Computed values

* ordered Cs₀.₅Rb₀.₅Te (space group P4/mmm, tetragonal): r2SCAN total magnetic moment per atom 0.0 Bohr magnetons per atom
* Li₂O (space group Fm3̄m, cubic): G0W0 from HSE06 smallest direct quasiparticle gap from G0W0 on top of HSE06 9.17 eV, G0W0 offset of the lowest direct gap above the band gap (HSE06 starting point) 0.53 eV
* Ir₂FeAl (space group Fm3̄m, cubic): r2SCAN total magnetic moment per atom 1.1 Bohr magnetons per atom
* CoZnGa₂ (space group P4̄2₁m, tetragonal): PBE ρ 6.88 g/cm³, E_hull (compound itself excluded from the hull) 11 meV per atom, atomisation energy per atom 3.06 eV per atom
* TlAgS₂ (space group Pmc2₁, orthorhombic): HSE06 calculated smallest direct band-gap energy E_g,dir 0.43 eV, ρ 6.06 g/cm³, E_hull (compound itself excluded from the hull) 6 meV per atom
* Tl₄Ag₂Se₃ (space group C2/m, monoclinic): HSE06 calculated band gap E_g 0.3 eV
* CsClO₄·H₂O (space group P2₁, monoclinic): r2SCAN+rVV10 atomic volume 15 Å3/atom
* LuBeTaO₅ (space group C2/c, monoclinic): r2SCANh calculated smallest direct band-gap energy E_g,dir 5.09 eV, calculated E_g^SOC 5.05 eV, ρ 8.33 g/cm³, E_hull (compound itself excluded from the hull) 116 meV per atom
* Ba₂AuP (space group P2₁/m, monoclinic): r2SCAN atomic volume 38 Å3/atom
* Fe2SeS3 (space group R-3): r2SCAN atomic volume 14 Å3/atom
* NaCl-type SiTe: PBE total magnetic moment per atom 0.0 Bohr magnetons per atom
* YCo₂P₂ (space group I4/mmm, tetragonal): r2SCAN formation enthalpy -1.0 eV per atom
* Y2Co17 (space group R-3m): PBE total magnetic moment per atom 1.4 Bohr magnetons per atom; vs experiment: saturation moment per atom = 1.42 μB (Th2Zn17 type)
* AgTaCl₇ (space group P1̄, triclinic): r2SCAN+rVV10 formation enthalpy -1.3 eV per atom
* Mn₄FeB₂P (space group I4/mcm, tetragonal): r2SCAN formation enthalpy -0.5 eV per atom
* Ca2PrPbN (space group P4/mmm): PBE ρ 5.95 g/cm³, E_hull (compound itself excluded from the hull) -50 meV per atom, total DOS at the Fermi energy 0.05 per eV per atom
* ZnMnO₂ (space group P4₁2₁2, tetragonal): r2SCAN+U total magnetic moment per atom 0.0 Bohr magnetons per atom
* BaMg₅Sb₄ (space group P3m1, trigonal): HSEsol calculated smallest direct band-gap energy E_g,dir 0.76 eV, calculated E_g^SOC 0.14 eV, ρ 4.04 g/cm³, E_hull (compound itself excluded from the hull) 71 meV per atom
* Ti₂SeS₂ (space group Immm, orthorhombic), double counting: fixed, kelvin: 600: PBEsol+DMFT at 600 K with a fixed double counting, paramagnetic gap in the paramagnetic DMFT spectral function 0.0 eV, mass enhancement m*/m from DFT+DMFT 1.3, Sommerfeld coefficient γ per formula unit from DMFT 9.8 mJ/(mol K²), maximum persistent local moment μ_loc (one Cartesian component, paramagnetic DMFT) 0.2 μ_B, largest instantaneous local magnetic moment along one axis from DMFT 1.56 μ_B
* Rb₂CaMgI₆ (space group Fm3̄m, cubic): HSE06 calculated band gap E_g 3.7 eV
* Sr₃Fe₂O₅Cl₂ (space group I4/mmm, tetragonal): PBE total magnetic moment per atom 0.8 Bohr magnetons per atom
* SrPdSn₃ (space group I4mm, tetragonal): PBE atomic volume 27 Å3/atom; vs experiment: volume = 25.77 Å³/atom (diffraction)
* SrCrTeO₆ (space group C2, monoclinic), double counting: following, kelvin: 600: PBEsol+DMFT at 600 K magnetic-ion contribution to the states at the poorer edge of that gap 0.0 %
* YNiSn (space group P6̄2m, hexagonal): r2SCAN K_0 101 GPa
* CsP₂O₄N (space group Pmn2₁, orthorhombic): r2SCAN shear modulus 17 GPa, Young's modulus E 42 GPa
* K₃CoF₆ (space group P2₁/c, monoclinic): r2SCAN+U current spin polarization P (maximized over direction) 0.0 %, maximum altermagnetic spin splitting 0.00 eV, average altermagnetic spin splitting 0.000 eV, energy of the lowest non-altermagnetic order relative to the lowest altermagnetic order -0.2 meV per magnetic atom
* Tm₄Ni₂InGe₄ (space group C2/m, monoclinic): PBE formation enthalpy -0.8 eV per atom
* NdNbO₄ (space group Cmc2₁, orthorhombic): r2SCAN+rVV10 shear modulus 64.1 GPa, Young's modulus E 166 GPa
* FeNiP (space group Pnma, orthorhombic): r2SCAN total magnetic moment per atom 0.3 Bohr magnetons per atom
* B2 AuZn (space group Pm3̄m, cubic): r2SCAN shear modulus 23 GPa, Young's modulus E 64 GPa
* Pt₃BrCl₅ (space group P1, triclinic): HSE06 calculated band gap E_g 2.6 eV
* Pb₂ThO₄ (space group I4/mmm, tetragonal): r2SCAN ρ 9.16 g/cm³, atomisation energy per atom 5.75 eV per atom